Crystal	Space group	Case	Functional	Remark	Result	observed
orthorhombic TaRhSi	Pnma, orthorhombic	c > a > b	r²SCAN	-	lattice constant a 6.378 Å; lattice constant b 3.738 Å; lattice constant c 7.293 Å	a = 6.366, b = 3.747, c = 7.298 Å (diffraction, on the paper's own axes)
amorphous In-Zn-O with In:Zn = 1:3	-	O atom (bonded to 3 In and 1 Zn; to 3 In and 2 Zn without the defect; 2.68 Å from the defect) at an O vacancy holding two H (charge +2; as one H on metal and a hydroxyl; the missing O was bonded to 3 In and 1 Zn; nearest metals Zn at 2.1 Å, In at 2.1 Å, In at 2.2 Å, In at 2.7 Å and Zn at 2.8 Å)	HSE06 on r2SCAN geometries	such values missed their lab check; a learned potential made the glass	quadrupole coupling C_Q of ¹⁷O 5.87 MHz	-
Zr-substituted perovskite BaTiO3 (1 Zr on Ti sites per 8 formula units)	-	no external stress	HSE06 on r2SCAN+rVV10 geometries	not checked against measurements	energy relative to 0.875 perovskite BaTiO3 + 0.125 perovskite BaZrO3 1.3 meV per formula unit	-
diamond cubic Si	-	nearest-neighbor Cl_i–S_Si pair, total magnetization (μB): 0 for q = +1, 1 for q = 0	HISS	it has rearranged away from the named sites; one vibration describes it poorly; such values missed their lab check	Huang Rhys factor (charge +1, from the geometry of charge 0) 20; effective phonon energy (charge +1, along the +1/0 configuration coordinate) 24 meV; effective phonon energy (charge 0, along the +1/0 configuration coordinate) 13 meV; emission width at 0 K (hole capture at charge 0) 0.05 eV	-